Calculated properties

At the LDA+SOC level, ordered CdS0.75Se0.25 (space group P-43m) (+2% axial strain in the [110] direction) shows an electron effective mass of 0.07 m0. When V2MnO6 (C2/m) is measured, the formation enthalpy is -477.9 kcal/mol (powder, 298.15 K, from the elements, solution calorimetry). According to PBEsol, V2MnO6 (space group C2/m) has an E_form of -2.23 eV atom⁻¹. According to PBEsol, Sb10Te3 (space group R-3m) (+1.5% biaxial strain in the (0001) plane) has a calculated energy band gap of 0.00 eV. At the SevenNet-l3i5 (machine-learned potential) level, ordered Zr0.8Hf0.2O2 (space group R-3m) (remark: without LO-TO splitting) shows a highest optical phonon frequency at Γ of 608 cm-1. Experimentally, unstrained TiO2 (anatase, I41/amd) has a highest zone-centre phonon of 639 cm⁻¹ (powder, Raman). At the LDA level, anatase (TiO2) (+2% (001) biaxial strain, out-of-plane dimension fixed) (remark: without LO-TO splitting) shows a highest optical phonon frequency at Γ of 583 cm-1. According to LDA, SnGeS2Se2 (space group Pm) (+0.8% axial strain in the [001] direction) has an E_strained − E_unstrained of 0.509 meV/atom and a uniaxial stress (+ tensile, − compressive) of 0.941 GPa. In experiments on AlNi (Pm-3m), the shear modulus is 71.5 GPa (polycrystal, 295 K). In experiments on AlNi (Pm-3m), the Young's modulus is 188 GPa. At the PBEsol level, AlNi (space group R-3m) shows a DOS near EF (about ±0.2 eV) of 0.388 states/eV per atom, a mean Fermi velocity ⟨vF⟩ of 6.390 10⁵ m/s, a Hill shear modulus of 66.85 GPa, an E_VRH of 175.5 GPa, an elastic stiffness c11 of 241.1 GPa and an elastic stiffness c12 of 106.7 GPa. At the PBE+U level, CaMnF4 (space group I4/mcm) shows a calculated Eg sampled on the k-grid (possibly larger than the full-zone gap, set to 0 when less than 0.1 eV) of 4.27 eV.